Q: What does HSE06 give for Cu4In5Sn3 in I-42m?
A: The computed band gap is 0.00 eV.

Task: estimate the HSE06 result for Hf4CuP in P4/mcc.
Answer: computed band gap 0.00 eV

Task: estimate the GW (G0W0 from r2SCAN) result for the strontium telluride (10$\bar{1}$0) surface in P6$_{3}$/mmc (15.9 Å thick film).
Answer: computed band gap 3.48 eV
Measurements on bulk SrTe (Fm-3m) find a smallest direct gap of 3.6 eV (optical spectroscopy).

Task: estimate the r2SCAN+SOC result for BaPtZn$_{3}$ in Cmc2$_{1}$.
Answer: computed band gap 0.00 eV

Q: What does HISS give for ordered Ta$_{1.25}$Nb$_{0.75}$N$_{3}$ in Pm?
A: The computed band gap is 0.00 eV.

Q: What does B3PW91 give for WCl$_{3}$Br in Immm?
A: The computed band gap is 1.46 eV.

Q: What does HISS give for the Ir$_{2}$Cu$_{3}$Al$_{3}$ (11$\bar{2}$0) surface in P3m1 (10.4 Å thick film)?
A: The computed band gap is 0.00 eV.

Q: What does rev-vdW-DF2 give for CaAg2GeS4 in I222?
A: The computed band gap is 0.18 eV.

Task: estimate the PBEsol+DMFT result for the AuCrTe$_{2}$ (10$\bar{1}$0) surface in R$\bar{3}$m (3.4 Å thick film).
Answer: computed band gap 0.00 eV

Q: What does HSE06+D3(BJ) give for a two-dimensional structure of O3-cobalt dioxide (number of layers: 1) (remark: doubtful)?
A: The computed band gap is 2.71 eV.

Task: estimate the r2SCAN result for the CaCu$_{2}$Ge (10$\bar{1}$0) surface in P6$_{3}$/mmc (7.1 Å thick film).
Answer: computed band gap 0.00 eV

Task: estimate the HSE06 result for a (11-20) film of In2AuCoSb2 (about 9 Å thick (on the ordered crystal's own axes)).
Answer: computed band gap 0.00 eV

Q: What does HSE06 give for TaNi$_{4}$Al$_{5}$ in P4/mmm?
A: The computed band gap is 0.00 eV.

Q: What does HSE06 give for the MgNi$_{2}$P$_{2}$ (100) surface in I4/mmm (7.6 Å thick film)?
A: The computed band gap is 0.00 eV.

Task: estimate the r2SCAN result for the Cs$_{2}$Pt$_{2}$NiSe$_{4}$ (110) surface in Fmmm (5.7 Å thick film).
Answer: computed band gap 0.18 eV

Q: What does MS-PBEl give for Sc$_{2}$S in P4/nmm?
A: The computed band gap is 0.00 eV.